Calculated properties

Calculations on Na4H2O2BrCl (Pm, #6) (-2% strain applied along the [010] axis) with r2SCAN meta-GGA yield a theoretical lowest direct bandgap of 4.282 eV.

Calculations on BiInRb2I6 (R-3, #148) with revM06 yield a theoretical lowest direct bandgap of 2.866 eV.

With SOGGA, we obtain for HgZn3S2Se2 (Pm) (+3% uniaxial strain along [100], other dimensions held) a theoretical lowest direct bandgap of 0.653 eV.

With DFT-LDA, we obtain for SnSH2 (Cm, #8) a theoretical lowest direct bandgap of 2.292 eV.

Calculations on calcium thioaluminate (P-42m, #111) with HSE12 yield a theoretical lowest direct bandgap of 4.281 eV, a c11 of 60.80 GPa, a c12 of 52.06 GPa, a c13 of 27.79 GPa, a c33 of 76.51 GPa and a c44 of -0.80 GPa. As measured, CaAl2S4 (Fddd) has a band gap of 4.83 eV (single crystal, 13 K, optical absorption).

With GAM, we obtain for clausthalite (lead selenide) a theoretical lowest direct bandgap of 0.483 eV. In experiments on it, the smallest direct gap is 0.29 eV (rocksalt, 300 K, direct).

With DFT (PBEsol), we obtain for Cs2KAsF6 (Fm-3m) a theoretical lowest direct bandgap of 4.623 eV.

With DFT-LDA, we obtain for Mg2CaSb2 (P-3m1, #164) a theoretical lowest direct bandgap of 1.417 eV.

Calculations on indium monotelluride (R-3m, #166) (-1.6% (0001) biaxial strain) with HSE06+D3(BJ) yield a theoretical lowest direct bandgap of 1.264 eV. When unstrained InTe (tetragonal TlSe-type, I4/mcm) is measured, the band gap is 0.4 eV (77 K, scanning tunnelling spectroscopy).

Calculations on AlInN2 (P3m1, #156) (+0.5% (11-20) biaxial strain) with OFR2 yield a theoretical lowest direct bandgap of 0.874 eV. In the lab, Al0.5In0.5N (alloy, wurtzite, P63mc) shows an optical gap of 2.56 eV (film, sputtered on sapphire, degenerate n-type 10^20-10^21 cm-3, Burstein-Moss shifted).

Calculations on AlGaMgSeSTe2 (P1, #1) (+0.5% (010) biaxial strain) with HISS yield a theoretical lowest direct bandgap of 3.151 eV.

Calculations on Si2CN4 (Aea2, #41) (-0.5% (001) biaxial strain) with DFT (PBEsol) yield a theoretical lowest direct bandgap of 4.329 eV.

With DD-RSH-CAM, we obtain for tin diselenide (I-42d, #122) a theoretical lowest direct bandgap of 2.734 eV. Measurements on SnSe2 (CdI2 type, P-3m1) find a smallest direct gap of 1.62 eV (single crystal, 300 K, forbidden direct transitions, optical absorption edge).

Calculations on chalcopyrite LiInTe2 (I-42d) (+2.4% biaxial strain in the (110) plane, other dimensions held) with r2SCAN meta-GGA yield a theoretical lowest direct bandgap of 1.789 eV. Experimentally, unstrained LiInTe2 (chalcopyrite, I-42d) has a band gap of 1.46 eV.

Calculations on Ag2CaSeTe (P3m1, #156) (keeping the SrAg2SeTe lattice) with DFT-LDA (remark: doubtful: the gap is so narrow that the bands may be crossed or inverted) yield a theoretical lowest direct bandgap of 0.122 eV.

With DD-r2SCANH, we obtain for Sn2SeS3 (R-3m) (-2.4% biaxial strain in the (0001) plane) a theoretical lowest direct bandgap of 1.895 eV.

Calculations on Au4Sr4As3P (Imm2, #44) with r2SCAN meta-GGA yield a theoretical lowest direct bandgap of 0.514 eV.

Calculations on GaB3N4 (Pm, #6) with HSE06 hybrid DFT yield a theoretical lowest direct bandgap of 4.061 eV.

With r2SCANh, we obtain for SnHgK2Se4 (I-42m, #121) (under biaxial strain of +3% in the (001) plane, other dimensions fixed) a theoretical lowest direct bandgap of 2.543 eV, a strain energy of 7.361 meV/atom and a mean in-plane normal stress in the tension-positive convention of 1.309 GPa.

Calculations on CdMgSSe (P3m1, #156) (-1.5% (0001) biaxial strain) with DD-PBE0 yield a theoretical lowest direct bandgap of 2.514 eV.

Calculations on In4CdAs4Se (R3m, #160) with HISS yield a theoretical lowest direct bandgap of 0.684 eV.

With r2SCAN+SOC, we obtain for Zn5S4Te (R3m, #160) (3 GPa) a theoretical lowest direct bandgap of 0.496 eV.

With DD-r2SCANH, we obtain for TiSi3O8 (C2/m) a theoretical lowest direct bandgap of 4.350 eV.

With HSE06 hybrid DFT, we obtain for Al3Ga2InSb6 (P3m1, #156) (-2% (11-20) biaxial strain) a theoretical lowest direct bandgap of 0.716 eV, a strain energy of 8.680 meV/atom and a mean in-plane normal stress in the tension-positive convention of -2.345 GPa.